Calculations on rhombohedral BiInSb₂S₆ (R3m, no. 160) (at 2 GPa) with HSE03 yield a calculated E_g of 0.64 eV.
With HSE06@PBE, we obtain for HgZnS2 (P3m1) (-3% uniaxial strain along [11-20]) a calculated E_g of 1.36 eV.
With HSE03, we obtain for a 2D sheet of ZrSSe a calculated E_g of 1.38 eV.
Calculations on Li4AuCuSb2 (R3m) (+2% biaxial strain in the (0001) plane) with mBJ yield a calculated E_g of 0.23 eV.
Calculations on trigonal elemental selenium with HSE06 yield a calculated E_g of 1.08 eV. Measurements on Se (P3221) find a band gap of 1.8 eV (0 K).
Calculations on cubic Zr₃Ag (Pm3̄m, no. 221) (biaxially strained by -1.5% in the (001) plane) with AM05 yield a calculated E_g of 0.00 eV.
With optB88-vdW, we obtain for orthorhombic Cs₂Sn₂Cl₃Br₃ (Pmm2, no. 25) a calculated E_g of 1.00 eV. As measured, CsSnCl1.5Br1.5 (alloy, Pm-3m) has a band gap of 2.26 eV (diffuse reflectance).
Calculations on Zr2PtNiSn2 (R3m) with PBE yield a calculated E_g of 0.66 eV.